- ordered LiCl0.5Br0.5 in P-4m2, tetragonal, external pressure of 2 GPa: GGA-PBEsol static dielectric constant 4.4
- ordered Hf0.75Ti0.25P in P3m1, trigonal, external pressure of 2.5 GPa: r²SCAN+SOC volume 17.1 Å³ per atom
- TiO2 in C2/m, monoclinic: r²SCAN+D3(BJ)-ATM (remark: doubtful: it includes the strain energy of another functional's geometry) formation energy -3.30 eV per atom [observed: TiO2 (phase not stated): formation enthalpy -940 kJ/mol (298 K)]
- Hg3Ga3Te2SeI3 in P31m, trigonal: r²SCAN+D3(BJ) (remark: without LO-TO splitting) highest zone-center phonon frequency 256 cm⁻¹
- SrGeV2O8 in C2/m, monoclinic: PBEsol+U (remark: doubtful) mean electron effective mass 3.07 electron masses
- In2Ga3P3Te3 in Pmm2, orthorhombic: GGA-PBEsol lowest optical phonon at the zone centre (negative if imaginary) 24.12 cm⁻¹
- chalcopyrite ZnGeN2, (001) in-plane biaxial strain of +0.5%: LDA volume 11.2 Å³ per atom [observed: unstrained ZnGeN2 (Pna21): volume 11.40 Å³/atom (diffraction)]
- Ca2PtN2 in I4/mmm, tetragonal: r²SCAN+rVV10 volume 15.9 Å³ per atom